InAlN$_{2}$ in No. 8, +1.2% [010] uniaxial strain
functional: PBE
volume per atom: 13.2 Å³ per atom

Na$_{2}$NiO$_{6}$ in No. 148
functional: PBEsol
magnetization M: 0.12 μB/atom

wurtzite mercury telluride, (11$\bar{2}$0) plane strained biaxially by -0.75%
functional: LDA
remark: without LO-TO splitting
highest optical phonon frequency at Γ: 144 1/cm
measured: HgTe (zinc blende, F-43m): highest zone-centre phonon = 116 cm⁻¹ (film, 1.5 K, resonant Raman scattering)

Ta$_{2}$WMoC$_{4}$ in No. 38, (010) plane strained biaxially by +3%, remaining dimensions unchanged
functional: r²SCAN
average nearest-neighbor distance: 2.233 Å
shortest C–neighbor distance in the first coordination shell: 2.221 Å
longest C bond length in the first coordination shell: 2.344 Å